crystal; space group; case; method; result; expt.
Pb2CPNIBr; No. 6; -; MACE-MPA-0 (machine-learned potential); "Hill shear modulus 6.24 GPa; Hill-averaged Young's modulus 16.52 GPa; isotropic Poisson ratio (VRH) 0.323; polycrystalline longitudinal elastic wave velocity vl 2.126 km/s; transverse acoustic velocity vT in polycrystalline form 1.088 km/s; θD^el 116.1 K"; -
GaY; No. 63; +1% [100] uniaxial strain; HSE06; "density of states within about 0.2 eV of the Fermi energy 0.621 states/eV per atom; mean carrier speed at the Fermi energy 3.349 10⁵ m/s; E_strain 0.701 meV per atom; uniaxial tensile stress (negative in compression) 0.894 GPa"; -
Pd2ZrMg; No. 225; -; PET-MAD-S 1.6 (machine-learned potential); "polycrystalline longitudinal elastic wave velocity vl 4.297 km/s; transverse acoustic velocity vT in polycrystalline form 1.791 km/s; θD^el 233.1 K"; -
Ga2Te5; No. 36; +1.6% [100] uniaxial strain; evGW@r2SCAN; theoretical electronic band gap 1.46 eV; Ga2Te5 (I4/m): smallest direct gap = 1.36 eV (film, optical absorption corrected for scattering)